Within HSE12s, the RbNa2SbO4 (100) surface in I-42m (8.9-Å-thick slab) is found to have a conduction band minimum below the vacuum level of 3.15 eV.

Sr2AgPdNi2Au6 in C2 was studied in MACE-MPA-0 (machine-learned potential), where its enthalpy of formation equals -0.35 eV atom⁻¹.

Within r2SCAN meta-GGA, the Ru3CoNi2 (010) surface in Cm (5.2-Å-thick slab) (remark: doubtful) is found to have a work function Φ of 4.54 eV.

InGa4BAs6 in Pm was studied in HSE06 hybrid DFT, where its absorption edge at α = 10 μm⁻¹ equals 2.456 eV, its R(589 nm) equals 33.68 %, its refractive index at 589 nm equals 3.753, its extinction coefficient k at 589 nm equals 0.215, its refractive index at 193 nm equals 1.730 and its extinction coefficient k at 193 nm equals 2.892.

Within MGGAC, the (11-20) surface of SrPtGa in P-6m2 (8.6 Å film) (remark: doubtful) is found to have an average DOS within approximately ±0.2 eV of the Fermi level of 0.507 states/eV per atom.

the IrSi (010) surface in P21/c (6.8-Å-thick slab) was studied in DFT (PBEsol), where its work function Φ equals 4.86 eV. Experiment gives IrSi (Pnma) a work function of 5.08 eV (photoemission in UHV).

A neutral Ge vacancy (site 5 of 5) in Sn4Ge5Si7 in P3m1 (48-atom cell, from the pure elements) was studied in MACE-MPA-0 (machine-learned potential), where its energy of formation equals 0.63 eV.

Y4Co3Zn in Pmm2 was studied in DFT (PBEsol) (remark: doubtful: it relaxed to a cell whose proportions differ from the given one's by over 8%), where its average DOS within approximately ±0.4 eV of the Fermi level equals 1.022 states/eV per atom, its DOS spin polarization near EF equals -15.18 % and its maximum atom-resolved spin moment equals 0.756 μB.

K at the Ba position in BaPt2Ga2 in I4/mmm (sublattice concentration 1/5) was studied in vdW-DF (remark: doubtful: it includes the strain energy of another functional's geometry), where its substitution energy E_sub equals 1.68 eV.

Within DFT (PBEsol), the Mo2C (010) surface in Pnnm (10.4-Å-thick slab) is found to have an average DOS within approximately ±0.2 eV of the Fermi level of 0.636 states/eV per atom.

CaPd3Al2 in P6/mmm was studied in DFT-LDA (remark: doubtful), where its average DOS within approximately ±0.4 eV of the Fermi level equals 0.269 states/eV per atom.

the Ti2MnIn (110) surface in P4/mmm (8.5-Å-thick slab) was studied in DFT-LDA, where its average DOS within approximately ±0.2 eV of the Fermi level equals 0.823 states/eV per atom.

Within r2SCAN meta-GGA, Lu at the Y position (13-fold site) in Y4Rh3Au in P4/mmm (sublattice concentration 1/16) is found to have an average DOS within approximately ±0.4 eV of the Fermi level of 0.524 states/eV per atom.

Ba2LaCo2TaO8 in P4/mmm was studied in optB86b-vdW, where its average DOS within approximately ±0.4 eV of the Fermi level equals 0.450 states/eV per atom, its DOS spin polarization near EF equals -71.94 % and its maximum atom-resolved spin moment equals 2.050 μB.

Within HSE06 hybrid DFT, ordered Al0.75In0.25N in Amm2 is found to have a ΔH_mix relative to AlN (P42/mnm) and InN (P42/mnm) of 77.18 meV per atom.

Within r2SCAN meta-GGA, the (100) surface of Cd3Zn2S2Te3 in Imm2 (6.4 Å film) is found to have a valence band maximum below the vacuum level of 5.22 eV.

Within DFT (PBEsol), the ordered Sn0.2Ge0.8Te (010) surface in Cm (8.4-Å-thick slab) is found to have a surface energy per unit area of 0.33 J/m2.

Within r²SCAN-L, Co substituting for Hf in rock-salt HfN in Fm-3m (1 in 16) (remark: doubtful: it includes the strain energy of another functional's geometry) is found to have a substitution energy E_sub of 4.29 eV.

Within r2SCAN meta-GGA, a (100)-oriented film of Ni2Si (thickness of about 8 Å, with substitution of the outermost Ni by Pt) is found to have a work function Φ of 5.09 eV.

Within HSE06 hybrid DFT, the (110) surface of FeCr2Se4 in C2/m (10.2 Å film) is found to have a maximum atom-resolved spin moment of 3.367 μB.

Within MACE-MPA-0 (machine-learned potential), the Ni6Ge2Si (10-10) surface in P-62m (22.2-Å-thick slab) is found to have a surface energy per unit area of 1.76 J/m2.

Within AM05, the (100) surface of PtPb2 in I4/mcm (10.5 Å film) is found to have a calculated band gap of 0.00 eV.

Within HSE06+D3(BJ), a neutral Se vacancy (site 3 of 6) in ordered Zr0.5Ti0.5Se1.5Te0.5 in Pm (24-atom host supercell) is found to have an average DOS within approximately ±0.4 eV of the Fermi level of 0.326 states/eV per atom.

the ordered Ta0.5Nb0.5C (100) surface in P4/nmm (6.3-Å-thick slab) was studied in HSE06 hybrid DFT, where its calculated band gap equals 0.00 eV.

Within DFT-LDA, a neutral Sn vacancy in Cu4In3Sn in Pmm2 (32-atom cell) is found to have an average DOS within approximately ±0.4 eV of the Fermi level of 0.325 states/eV per atom.

Within r2SCAN meta-GGA, the Mg5NiZn4 (110) surface in P4/mmm (4.5-Å-thick slab) is found to have a ⟨dNN⟩ of 2.695 Å.

Within HSE06 hybrid DFT, the NbRhAu (100) surface in I4mm (8.4-Å-thick slab) is found to have a work function Φ of 4.34 eV.

L10 TaIr was studied in PET-OMat-S (machine-learned potential), where its average volume per atom equals 16.1 Å³ per atom. Experiment gives TaIr (Pmma) a volume of 15.47 Å³/atom (diffraction).

Fr5HF4 in I4/m was studied in r²SCAN+D4, where its calculated smallest valence-to-conduction band gap at the same k-point equals 3.771 eV.

Within CHGNet 0.3.0 (machine-learned potential), CaFe2BiO6 in R3 is found to have a bulk modulus K of 57 GPa.

Fe6GeSi in P4/mmm was studied in DFT (PBEsol), where its a-axis lattice constant equals 3.557 Å and its length of lattice vector c equals 7.093 Å.

Within vdW-DF2, NbCr2Se6 in C2/m is found to have an average DOS within approximately ±0.2 eV of the Fermi level of 0.387 states/eV per atom, a DOS spin polarization near EF of 49.93 % and a maximum atom-resolved spin moment of 2.664 μB.